DFT results

PET-OMat-S (machine-learned potential) run on Bi2O2Se (bismuth oxyselenide) (I4/mmm) finished: V/N = 19.1 Å3/atom [lab value: volume 18.49 Å³/atom (diffraction)]